DFT results

| compound | symmetry | method | result | experiment |
|---|---|---|---|---|
| ordered ZnTe$_{0.5}$Se$_{0.5}$ | R3m, rhombohedral | DFT-r2SCAN | cell volume per atom 25.6 Å³ per atom | - |
| orthorhombic Lu$_{2}$Mo$_{3}$O$_{12}$ | - | DFT-r2SCAN | bulk modulus 31 GPa | - |
| Rb$_{2}$GdScO$_{4}$ | P2/c, monoclinic | PBEsol ΔSCF, scaled to measurement | position of the lowest-energy 4f-5d absorption band of trivalent cerium 2.16 eV; Ce³⁺ 5d–4f emission energy 1.85 eV | - |
| wurtz-stannite Cu$_{2}$CdSiS$_{4}$ | - | DFT-r2SCAN | net magnetic moment μ 0.00 μB/atom | - |
| La5Co21B3 | Cm | DFT-r2SCAN | cell volume per atom 13.7 Å³ per atom | - |
| LaAsS (001) surface | Pnma, orthorhombic | DFT-r2SCAN | IP 5.20 eV | - |
| TeSe2O6 | P21/c | DFT-HSE06 | theoretical lowest direct bandgap 2.98 eV; theoretical fundamental gap including spin–orbit effects 2.78 eV; ρ$_{calc}$ 4.16 g/cc; decomposition energy (negative if stable) 64 meV atom⁻¹ | - |
| Sr$_{2}$Bi$_{2}$O$_{7}$ | Imma, orthorhombic | r2SCAN+rVV10 | formation energy per atom -1.94 eV atom⁻¹ | - |
| SiC | Cmc2$_{1}$, orthorhombic | DFT-r2SCAN | cell volume per atom 10.6 Å³ per atom | volume 10.35 Å³/atom (292 K, diffraction) |
| Ga$_{3}$PSe$_{3}$ | C222$_{1}$, orthorhombic | r2SCAN+rVV10 | net magnetic moment μ 0.00 μB/atom | - |
| Sc3Hf2Hg2B8 | P-3m1 | DFT-r2SCAN | net magnetic moment μ 0.00 μB/atom | - |
| Ca3PbSe4 | I4/mmm | r2SCAN+rVV10 | theoretical lowest direct bandgap 1.74 eV | - |